First-principles data

Compound & Space group & System & Theory & Calculated bandgap [eV] & expt. \\
\hline
AlBNP & P3m1 & +1% [11-20] uniaxial strain, lateral dimensions fixed & DFT-LDA & 1.1 & - \\
cubic diamond (C) & - & (001) plane strained biaxially by +1% & GW (G0W0 from PBE) & 5.1 & unstrained C (diamond, Fd-3m): band gap 5.5 eV \\
rock-salt LiCl & - & P = 7.5 GPa & GW (G0W0 from PBE) & 9.4 & LiCl (rock salt, Fm-3m) at ambient pressure: band gap 9.4 eV (mostly low-temperature values) \\
AlBNAs & R3m & +0.8% biaxial strain in the (10-10) plane & LAK & 1.0 & - \\